{"compound": "triclinic InAlSe₂(100) slab", "space_group": "P1̄", "system": "14.8-Å-thick slab", "method": "DFT-HSE06", "calculated smallest direct gap [eV]": 1.787}
{"compound": "monoclinic CdZn₄Te₅(010) slab", "space_group": "Cm", "system": "4.3-Å-thick slab", "method": "sX-LDA", "calculated smallest direct gap [eV]": 2.802}
{"compound": "In5P4Sb", "space_group": "Cm", "system": "(010) surface, 6.4 Å film", "method": "DFT-HSE06", "calculated smallest direct gap [eV]": 1.472}
{"compound": "InSiTe3", "space_group": "P-31m", "system": "sheet, 2 layers", "method": "HSE06+D3", "calculated smallest direct gap [eV]": 1.321, "hole mass (harmonic mean over directions) [m_e]": 0.310}
{"compound": "tetragonal Cs₂PdH₄(100) slab", "space_group": "P4₂/mnm", "system": "6.1-Å-thick slab", "method": "DFT-HSE06", "calculated smallest direct gap [eV]": 4.019}
{"compound": "hexagonal La₂LuScO₆", "space_group": "P6̄m2", "method": "r2SCAN+D3(BJ)-ATM", "calculated smallest direct gap [eV]": 3.847}
{"compound": "orthorhombic InGa₂AsSb₂", "space_group": "Imm2", "method": "TASK", "calculated smallest direct gap [eV]": 0.635}
{"compound": "CaCO3-IIIb", "space_group": "P-1", "system": "(010) surface, 12.1 Å film", "method": "DFT-PBEsol", "calculated smallest direct gap [eV]": 4.597}
{"compound": "rhombohedral CaLa₂ZrO₆(112̄0) slab", "space_group": "R3̄", "system": "11.9-Å-thick slab", "method": "HISS+SOC", "calculated smallest direct gap [eV]": 5.479}
{"compound": "InGa3Al2N6", "space_group": "P31m", "system": "(10-10) surface, 14.5 Å film", "method": "N12-SX", "calculated smallest direct gap [eV]": 3.342}
{"compound": "trigonal RbMgIrCl₆(112̄0) slab", "space_group": "P312", "system": "6.3-Å-thick slab", "method": "DFT-HSE06", "calculated smallest direct gap [eV]": 2.368}
{"compound": "hexagonal SrTe", "space_group": "P6₃/mmc", "method": "HISS+SOC", "calculated smallest direct gap [eV]": 2.926, "measured": "SrTe (Fm-3m): smallest direct gap = 3.6 eV (optical spectroscopy)"}
{"compound": "BeHg₄Te₅", "system": "(010)-oriented slab, roughly 9 angstroms thick, using the ordered phase's crystallographic axes, outermost tellurium atoms replaced by sulfur", "method": "DFT-HSE06", "calculated smallest direct gap [eV]": 1.226}
{"compound": "orthorhombic In₃Al₂Sb₅(100) slab", "space_group": "Imm2", "system": "9.0-Å-thick slab", "method": "HSEsol", "calculated smallest direct gap [eV]": 1.269}
{"compound": "rhombohedral KIrSe₂", "space_group": "R3̄m", "method": "N12-SX", "calculated smallest direct gap [eV]": 2.200, "hole mass (harmonic mean over directions) [m_e]": 0.836}
{"compound": "MgCdS2", "system": "(010) film, about 13 Å thick", "method": "HISS", "calculated smallest direct gap [eV]": 2.778}
{"compound": "rhombohedral Ca₂HgI₄", "space_group": "R3̄m", "method": "DFT-r2SCAN", "calculated smallest direct gap [eV]": 3.602}
{"compound": "monoclinic AgInSeTe(010) slab", "space_group": "Cc", "system": "13.3-Å-thick slab", "method": "DFT-PBEsol", "calculated smallest direct gap [eV]": 0.801}
{"compound": "PbSn2Te3", "space_group": "Immm", "system": "(010) surface, 9.5 Å film", "method": "HISS+SOC", "calculated smallest direct gap [eV]": 0.257}
{"compound": "tetragonal Mg₂ZnO₃(001) slab", "space_group": "P4/nmm", "system": "12.7-Å-thick slab", "method": "MS1", "calculated smallest direct gap [eV]": 3.087}
{"compound": "trigonal GaAlSeS", "space_group": "P3̄m1", "system": "freestanding sheet, 4-layer slab", "method": "DFT (LDA)", "calculated smallest direct gap [eV]": 1.862}
{"compound": "monoclinic CdAs₂(001) slab", "space_group": "P2₁/c", "system": "4.1-Å-thick slab", "method": "DFT-HSE06", "calculated smallest direct gap [eV]": 1.265}
{"compound": "Ga₂PAs", "system": "(010)-oriented slab, ~14 Å slab cut parallel to {11-20} of the hexagonal parent structure, with N occupying the outermost As sites", "method": "HISS", "calculated smallest direct gap [eV]": 1.193}
{"compound": "orthorhombic MgCd₂Te₃(110) slab", "space_group": "Cmc2₁", "system": "13.5-Å-thick slab", "method": "DFT-PBEsol", "calculated smallest direct gap [eV]": 1.736}
{"compound": "tetragonal Cs₂CdGeTe₄", "space_group": "I4̄2m", "method": "HISS+SOC", "calculated smallest direct gap [eV]": 2.141, "hole mass (harmonic mean over directions) [m_e]": 0.487}
{"compound": "vacancy-ordered double perovskite Rb₂HfCl₆(111) slab", "system": "11.7-Å-thick slab", "method": "DFT-r2SCAN", "calculated smallest direct gap [eV]": 4.674}
{"compound": "Ge3As2P", "space_group": "C2/m", "method": "rVV10", "calculated smallest direct gap [eV]": 0.208}
{"compound": "trigonal GaAl₂P₃(101̄0) slab", "space_group": "P31m", "system": "5.8-Å-thick slab", "method": "DFT-HSE06", "calculated smallest direct gap [eV]": 2.200}
{"compound": "tetragonal TlHF₂", "space_group": "I4/mcm", "method": "DFT-HSE06", "calculated smallest direct gap [eV]": 4.838}
{"compound": "rhombohedral LaTlSeTe", "space_group": "R3m", "method": "GW (G0W0 from r2SCAN)", "calculated smallest direct gap [eV]": 2.667}
{"compound": "orthorhombic Cd₃Zn₂Se₂Te₃", "space_group": "Imm2", "method": "DFT-HSE06", "calculated smallest direct gap [eV]": 1.449}
{"compound": "triclinic GaS₂", "space_group": "P1̄", "system": "freestanding sheet, 2-layer slab", "method": "HISS", "calculated smallest direct gap [eV]": 2.694, "hole mass (harmonic mean over directions) [m_e]": 2.814}